DFT results

## AuIn₂Sn₂Sb in R3̄m
rMS-RPBEl results
cell volume per atom: 25.6 Å³ per atom

## In₃Al₂P₂Sb₃ in R3m
r2SCAN results
cell volume per atom: 29.0 Å³ per atom

## Au₂Sn₃In in P6̄m2
SevenNet-l3i5 (machine-learned potential) results
cell volume per atom: 25.3 Å³ per atom

## Ge₂Sn₄SiC in Amm2
r2SCAN+SOC results
cell volume per atom: 25.1 Å³ per atom

## TiMo₂ in Cmmm
PET-OMat-S (machine-learned potential) results
cell volume per atom: 15.8 Å³ per atom

## Cd₃Zn₃S₄Se₂ in P3m1
PBEsol results
cell volume per atom: 23.0 Å³ per atom

## CaMgSe₂ in R3̄m
LDA results
cell volume per atom: 21.9 Å³ per atom

## BeZnSe2 in P-4m2, +2% uniaxial strain along [001]
CHGNet 0.3.0 (machine-learned potential) results
cell volume per atom: 20.1 Å³ per atom

## LaAg₂Si₂ in Fmmm
HSE06 results
cell volume per atom: 19.8 Å³ per atom
measured: LaAg2Si2 (I4/mmm): volume 19.63 Å³/atom (diffraction)

## CoCu₂ in P3̄m1
PBEsol results
cell volume per atom: 11.0 Å³ per atom

## Ti₄Pd₃PtGe₄ in P4̄3m
rev-vdW-DF2 results
cell volume per atom: 17.7 Å³ per atom

## Pb₂Zn₅S₅Te₂ in R3m
r2SCAN results
cell volume per atom: 25.9 Å³ per atom